Simulation summary

When KI (Fm-3m) is measured, the zone-centre LO phonon is 139 cm⁻¹ (rock-salt, single crystal, from assignment of second-order Raman spectra). According to r2SCAN meta-GGA, KI (space group Fm-3m) has a NAC-corrected ω_max at Γ of 137 cm-1 and a longitudinal-optical (LO) phonon frequency at the Brillouin zone center of 137 cm-1.
In experiments on CsGdHgSe3 (Cmcm), the band gap is 2.54 eV (orthorhombic, single crystal, (010) face). According to vdW-DF3-opt2, orthorhombic CsGdHgSe3 (space group Cmcm, orthorhombic) has a calculated VBM–CBM gap of 1.08 eV.
In the lab, YNiGe3 (Cmmm) shows a = 4.054, b = 21.52, c = 4.062 Å (orthorhombic SmNiGe3-type, 300 K, Cmmm setting, powder x-ray diffraction with Si reference, on the paper's own axes). According to r2SCAN0, orthorhombic YNiGe3 (space group Cmmm, orthorhombic) has a lattice parameter along the a axis of 4.029 Å, a unit-cell parameter b of 21.381 Å and a c-axis length of 4.063 Å.
At the r2SCAN0 level, tetragonal LuNi2B2C (space group I4/mmm, tetragonal) shows a magnetic moment of 0.08 μ_B/atom.
Experimentally, Ti3Au (Pm-3n) has a volume of 16.54 Å³/atom (diffraction). According to revTPSS, β-Ti3Au has a volume of 16.2 Å3/atom.
According to revPBE+D3, Heusler Rh2MnGe (space group Fm-3m) has a m_spin(Rh) of 0.00 μB and a m_spin(Mn) of 3.49 μB.
In experiments on ZrC (Fm-3m), the formation enthalpy is -202.1 kJ/mol, or -1.047 eV/atom (cubic, NaCl-type). At the optB88-vdW level, rock-salt ZrC (space group Fm-3m, cubic) shows an E_form of -0.97 eV atom⁻¹.
At the HSE06 hybrid DFT level, Tl2Hg3S4 (space group C2/c) shows a lattice parameter along the a axis of 12.023 Å, a unit-cell parameter b of 6.717 Å, a c-axis length of 13.652 Å and a unit-cell angle β of 110.50 °.